MnN(110) surface in P4/mmm, tetragonal / RPBE / DFT-RPBE adsorption energy E_ads of H: -0.65 eV / RPBE E_ad(OH): 0.19 eV / RPBE adsorption energy difference ΔE_H − ΔE_OH: -0.85 eV
U2V2O11 in P21/c, monoclinic / DFT-r2SCAN / volume: 16 Å³ per atom [observed: volume = 15.70 Å³/atom (diffraction)]
Gd2YO3BrF2 in P-3m1, trigonal / r2SCAN+rVV10 / volume: 16 Å³ per atom
D022 NbPd3 in I4/mmm / DFT-r2SCAN / magnetic moment: 0.0 μ_B/atom
Y3Ir2In3 in P-62m / DFT-r2SCAN / bulk modulus K: 92 GPa
beta-GaS in P63/mmc / DFT-r2SCAN / bulk modulus K: 25 GPa [observed: bulk modulus = 37 GPa]
α-GaO(OH) in Pnma / DFT-r2SCAN / formation energy: -1.7 eV/atom [observed: formation enthalpy = -705.1 kJ/mol (powder, from solubility measurements and heat-capacity entropy)]
NaB4C2N3 in C2/c, monoclinic, neutral nitrogen vacancy / DFT-r2SCAN / change in total cell magnetization due to one vacancy: 1 μB
BaPd2Ga2 in Fddd, orthorhombic / DFT-PBEsol / magnetic moment: 0.0 μ_B/atom
SrYSc4Ga2Si2S2 in Pmmn, orthorhombic / DFT-r2SCAN / calculated density: 4.13 g cm⁻³ / cohesive energy per atom: 4.87 eV/atom / density of states at the Fermi level: 0.464 per eV per atom
CuNb2O6 in I222, orthorhombic / r2SCAN+U / calculated energy gap: 1.9 eV [observed: CuNb2O6 (phase not stated): band gap = 1.9 eV]
orthorhombic PdSn(001) surface / DFT-r2SCAN / workfunction: 4.3 eV
Ca15NiO16 in Immm, orthorhombic / r2SCAN0 (remark: the magnetic order is undecided) / magnetic moment: 0.0 μ_B/atom
CeCoC2 in Amm2 / DFT-r2SCAN / volume: 13 Å³ per atom
CaRh3Zn2 in P6/mmm, hexagonal, neutral calcium vacancy / DFT-PBEsol / change in total cell magnetization due to one vacancy: 0.00 μB
Au7Hg in I4/mmm, (114) surface, slab: large / DFT-r2SCAN / meta-GGA (r2SCAN) adsorption energy for *H: 0.12 eV / meta-GGA (r2SCAN) adsorption energy for *O: 1.99 eV / r2SCAN adsorption energy of H relative to that of O: -1.87 eV
Li2MgMo6Se8 in P1 / DFT-r2SCAN / calculated density: 6.11 g cm⁻³ / decomposition energy (negative if stable): -7 meV atom⁻¹ / cohesive energy per atom: 4.32 eV/atom
KCr2Te4 in Pmmn / r2SCAN+rVV10 / rigidity modulus: 13 GPa / Young's modulus E: 33 GPa
Ba4CuAgBi2 in P4/mmm, neutral Ag vacancy / r2SCAN+rVV10 / change in total cell magnetization due to one vacancy: 0.00 μB
Zn2PtO4 in Cm / DFT-r2SCAN / bulk modulus K: 174 GPa
Zn2Ga2O5 in Cmcm, orthorhombic / DFT-r2SCAN / formation energy: -1.8 eV/atom
PdP2 in C2/c, monoclinic / DFT-r2SCAN / rigidity modulus: 66 GPa / Young's modulus E: 167 GPa
Ba3Ge2H2O6 in R-3m, rhombohedral / G0W0@r2SCAN / bandgap calculated with G0W0: 6.61 eV
Rb2BiNbO6 in P4mm, tetragonal / DFT-HSE06 / calculated smallest direct band-gap energy E_g,dir: 1.56 eV / calculated electronic band gap E_g with SOC included: 0.83 eV